[HSE] Be1 Cd3 S4 [I4̄2m]: calculated band gap = 2.8 eV
[HSE] Bi1 Na1 Se2 [R3̄m]: calculated band gap = 1.7 eV
[HSE] Mo1 Nb2 O8 [P1]: calculated band gap = 3.5 eV
[r²SCAN+U] Ca2 O3 V1 [C2/m]: calculated band gap = 2.7 eV
[r²SCAN] Ca1 O4 Ru1 [Pbcn]: calculated band gap = 0.8 eV
[HSE] RbTlO2 [R-3m]: calculated band gap = 2.0 eV
[HSE] chromatite (CaCrO₄): calculated band gap = 3.7 eV
[HSE] wurtzite GaP [P63mc]: calculated band gap = 2.2 eV; vs experiment: GaP (wurtzite, P63mc): band gap = 2.13 eV (nanostructure, 4 K)